DFT results

Crystal  Symmetry  System  Theory  Remark  Cell volume per atom [Å3/atom]  observed
monoclinic BiSb3Se2Te4  No. 6  -  rVV10  -  32.7  -
orthorhombic PtCo2  No. 63  -  PET-OMat-S (machine-learned potential)  -  12.6  -
tetragonal SrMg2Sn2  No. 139  uniaxially strained by +1.2% along [110]  r²SCAN  -  28.3  -
orthorhombic RuOI2  No. 71  -  HSE06+D3(BJ)  -  23.0  -
tetragonal Cr3WSb8  No. 89  -  PET-OMat-S (machine-learned potential)  -  20.7  -
tetragonal EuAg2Si2  No. 139  -  optPBE-vdW  -  19.9  volume = 19.37 Å³/atom (diffraction)
orthorhombic VFeRhPt  No. 47  uniaxially strained by +0.5% along [001]  GGA-PBEsol  doubtful  13.2  -
In2GaNSb2  P3m1  -  MACE-MPA-0 (machine-learned potential)  -  26.7  -
monoclinic CaO2  No. 15  -  HSE  -  12.4  -
orthorhombic Sr2IrO3  No. 71  -  SevenNet-0 (machine-learned potential)  -  15.6  -
cubic MgCd3S4  No. 215  -1.6% (001) biaxial strain  GGA-PBEsol  -  23.9  -
cubic Ti3Sn  No. 221  uniaxially strained by -0.5% along [111]  PET-MAD-S 1.6 (machine-learned potential)  -  17.9  -
tetragonal AgCuHgSiS4  No. 82  -  r2SCAN+SOC  -  20.6  -
MgHgSe2  P3m1  -  PET-MAD-S 1.6 (machine-learned potential)  -  28.1  -
tetragonal Li2CsI3  No. 115  under 4 GPa  BEEF-vdW  -  32.5  -
orthorhombic InAl3As4  No. 25  -  GFN1-xTB (tight binding)  -  22.6  -